Q: What does WC give for rock-salt columbium carbide?
A: The elastic constant C44 is 171.8 GPa, the Poisson's ratio (Hill average) is 0.228, the longitudinal speed of sound in a polycrystal is 8.737 km/s, the transverse speed of sound in a polycrystal is 5.187 km/s and the elastic Debye temperature is 766.9 K.
Experimentally, NbC (Fm-3m) has a C44 of 150 GPa (rock salt, single crystal), a Poisson's ratio of 0.22 (298 K) and a Debye temperature of 637 K (NaCl type, 298 K, diffraction, X-ray Debye-Waller factors).

Q: What does SevenNet-l3i5 (machine-learned potential) give for Ni2GeSi (space group Pmn2_1) (ε_biax = +1% in the (001) plane)?
A: The energy relative to the unstrained cell is 1.152 meV/atom and the mean in-plane stress, positive in tension is 1.452 GPa.

Q: What does DFT-LDA give for Ir4GeSi (space group P-6m2) (at a pressure of 2.5 GPa)?
A: The density of states within about 0.2 eV of the Fermi level is 0.492 states/eV per atom.

Q: What does DFT-LDA give for Pb2O3 (space group Cmcm)?
A: The volume is 14.9 Å³/atom.
Experiment gives Pb2O3 (P21/c) a volume of 15.28 Å³/atom (diffraction).

Task: estimate the GGA-PBEsol result for cubic perovskite barium metatitanate.
Answer: volume 12.6 Å³/atom
Measurements on BaTiO3 (Pm-3m) find a volume of 12.87 Å³/atom (diffraction).

Task: estimate the PET-OMat-S+D3(BJ) (machine-learned potential) result for PbGeP2 (space group P3m1) (ε_biax = -3.6% in the (0001) plane).
Answer: volume 25.1 Å³/atom

Task: estimate the PW91 result for Y3C2I (space group P-3m1).
Answer: hole mass (harmonic mean over directions) 0.364 m_e

Task: estimate the RPBE result for WGeO4 (space group I-4m2).
Answer: density of states within about 0.2 eV of the Fermi level 0.106 states/eV per atom